First-principles data

When Cu₄CdZnSn₂S₈ (P-42m) is calculated with DFT (r2SCAN), the volume is 20.5 Å³ per atom. When InGaS₃ (P6₁) is calculated with r²SCAN+rVV10, the volume is 23.3 Å³ per atom. We ran r²SCAN+rVV10 on KHoTe₂ (R-3m) and found that its volume is 34.5 Å³ per atom. When PrAsO₃ (P2₁/m) is calculated with DFT (r2SCAN), the volume is 13.8 Å³ per atom. When Hf₆Fe₅Ir (Cmmm) is calculated with DFT (r2SCAN), the volume is 15.9 Å³ per atom. When CsSbO₂ (C2/c) is calculated with DFT (r2SCAN), the volume is 24.1 Å³ per atom. We ran DFT (r2SCAN) on Ca₆Co₆IBr₂ (P-6m2) and found that its volume is 22.9 Å³ per atom. We ran r²SCAN+rVV10 on PbPo (Fm-3m) and found that its volume is 36.3 Å³ per atom. Measurements on it find a volume of 35.77 Å³/atom (diffraction).